Calculated properties

At the HSE06 level, Ca2CoSi2O7 (P-421m) shows a computed band gap of 4.47 eV.
At the r²SCAN level, AgMgCr2O8 (C2/m, No. 12) shows a computed band gap of 0.70 eV.
According to HSE06, SrMg2Bi2 (P-3m1, No. 164) has a computed band gap of 1.13 eV.
At the HSE06 level, Fr2OsO3 (P63/mmc, No. 194) shows a computed band gap of 3.18 eV.
Measurements on Li4SnS4 (Pnma) find a band gap of 3.54 eV (orthorhombic). At the HSE06 level, orthorhombic Li4SnS4 shows a computed band gap of 3.48 eV.
According to r²SCAN, Sr2SnGe (Amm2, No. 38) has a computed band gap of 0.00 eV.
At the r2SCAN+rVV10 level, Rb3Ce2BiTe6 (C2/m) shows a computed band gap of 0.97 eV.
Experimentally, SnS (Pnma) has a band gap of 1.09 eV (orthorhombic (GeS-type, Pnma), single crystal, 300 K, optical absorption). According to GW (G0W0@r2SCAN), α-SnS (Pnma) has a computed band gap of 1.38 eV.
According to r2SCAN+rVV10, Rb3Pm2ScTe6 (C2/m, No. 12) (remark: 4f levels left out) has a computed band gap of 1.39 eV.
According to HSE06, Co3CrO8 (C2/m, No. 12) has a computed band gap of 1.94 eV.
At the r²SCAN level, VPdPt2 (P4/mmm) shows a computed band gap of 0.00 eV.
At the HSE06 level, AgCuRuO4 (Imma, No. 74) shows a computed band gap of 0.63 eV.
At the HSE06 level, SnHPO4 (P21/c, No. 14) shows a computed band gap of 4.45 eV.
According to HSE06, MgFe2PaO6 (R3) has a computed band gap of 1.84 eV.
According to HSE06, FeB2O4 (P-1, No. 2) has a computed band gap of 3.98 eV.
At the HSE06 level, AgGaCr2O8·2H2O (P-1) shows a computed band gap of 2.69 eV.